Calculated properties

[DFT (PBE)] CaF2-type NiSi2, biaxially strained by +1.5% in the (001) plane, cell otherwise fixed: computed band-gap energy = 0.00 eV
[DFT (PBEsol)] tetragonal Ba2 O6 Sn1 Ti1 (P4/mmm) (remark: doubtful): conduction-band effective mass = 0.65 m₀
[DFT-LDA] TiO2 (P42/nmc), at 8 GPa: computed minimum vertical band gap = 2.407 eV; vs measured: TiO2 (anatase, I41/amd) at ambient pressure: smallest direct gap 3.98 eV (experiment quoted from earlier work)
[DFT (PBEsol)] monoclinic Cu1 Nb1 O3 (Cc): energy difference ΔE with respect to the R-3c phase = -8.54 meV atom⁻¹
[DFT (PBE)] orthorhombic Ni1 Pt1 Si2 (Pmn21): longest center-to-vertex distance in the Ni coordination polyhedron = 2.837 Å
[SevenNet-0 (machine-learned potential)] Hf2ZrNbO8 (Pmm2): atomic volume = 11.3 Å3/atom
[vdW-DF-C09] hexagonal As1 I1 In1 Sc1 (P-6m2) (remark: doubtful): DOS within ~0.2 eV of E_F = 0.495 states/eV per atom
[DFT (PBE)] orthorhombic Si4 Ti1 W2 Zr1 (Pmm2): DOS within ~0.2 eV of E_F = 0.411 states/eV per atom
[r2SCAN meta-GGA] tetragonal Ru2 Ta1 V1 (P4/mmm), (001) in-plane biaxial strain of -2.25%: DOS within ~0.2 eV of E_F = 0.734 states/eV per atom, mean carrier speed at the Fermi energy = 4.424 10⁵ m/s, strain-induced change in total energy = 17.34 meV atom⁻¹, average in-plane stress (tensile positive) = -9.029 GPa
[DFT (PBE)] cubic C1 Mn3 Sn1 (Pm-3m): atomic volume = 11.8 Å3/atom
[DFT (PBEsol)] face-centered cubic Ag: density ρ = 10.77 g/cm3, avg. NN distance r_NN = 2.865 Å, unit-cell parameter a = 4.051 Å, mean distance between the silver site and the 12 closest atoms = 2.865 Å; vs measured: density 10.5 g/cm³ (pure), a = 4.086 Å (fcc, 298 K)
[r2SCAN meta-GGA] B2 IrAl: mean carrier speed at the Fermi energy = 5.044 10⁵ m/s
[DFT (PBE)] trigonal Cr1 N3 Ti2 (P-3m1), +1.5% axial strain in the [0001] direction: computed band-gap energy = 0.00 eV
[EAM (force field)] AgCoAl2 (R3m): second-order elastic constant C44 = 37.44 GPa, ν_VRH = 0.337, longitudinal sound velocity v_l (polycrystalline) = 5.334 km/s, isotropic aggregate V_S = 2.643 km/s, Debye characteristic temperature from elastic data = 355.6 K
[MACE-MPA-0 (machine-learned potential)] CaSrTi2O6 (Amm2): atomic volume = 12.2 Å3/atom
[PBE+U] KCr7O12 (R-3): E_form = -2.10 eV atom⁻¹
[DFT (PBEsol)] rhombohedral Ge4 Si3 Sn3 (R3m): E_form = 0.10 eV atom⁻¹
[DFT (PBEsol)] hexagonal B1 Si2 Ti6 (P-62m), (0001) in-plane biaxial strain of +0.8%: unit-cell parameter a = 6.781 Å, lattice parameter c = 3.257 Å, density ρ = 4.535 g/cm3, avg. NN distance r_NN = 2.486 Å, smallest first-neighbour distance of boron = 2.298 Å, longest center-to-vertex distance in the B coordination polyhedron = 2.298 Å; vs measured: unstrained B1 Si2 Ti6 (P-62m): a = 6.803, c = 3.337 Å (polycrystal, 295 K, X-ray diffraction)
[MACE-MPA-0 (machine-learned potential)] rock-salt PbTe: atomic volume = 35.4 Å3/atom; vs measured: volume 33.36 Å³/atom (120 K, diffraction)
[PET-OMAD-S (machine-learned potential)] A-type La2O3, (0001) in-plane biaxial strain of +2.25% (remark: doubtful: it relaxed to a cell whose proportions differ from the given one's by over 8%): atomic volume = 16.3 Å3/atom; vs measured: unstrained La2O3 (Ia-3): volume 18.62 Å³/atom (diffraction)
[PET-MAD-S 1.6 (machine-learned potential)] monoclinic Al1 In1 Na2 O12 Si4 (C2), (001) in-plane biaxial strain of +2.4%: atomic volume = 11.2 Å3/atom
[optB88-vdW] YScNi2Ga10 (Pmmm): DOS within ~0.4 eV of E_F = 0.396 states/eV per atom
[Stillinger-Weber (force field)] trigonal Cd2 Hg1 S2 Se1 (P3m1), (0001) in-plane biaxial strain of +0.8% (remark: without LO-TO splitting): maximum zone-center phonon frequency (no LO-TO splitting) = 366 cm⁻¹
[PET-OMAD-S (machine-learned potential)] VCoSi (Pnma), +1% biaxial strain in the (001) plane: atomic volume = 11.8 Å3/atom; vs measured: unstrained VCoSi (Pnma): volume 12.23 Å³/atom (293 K, diffraction)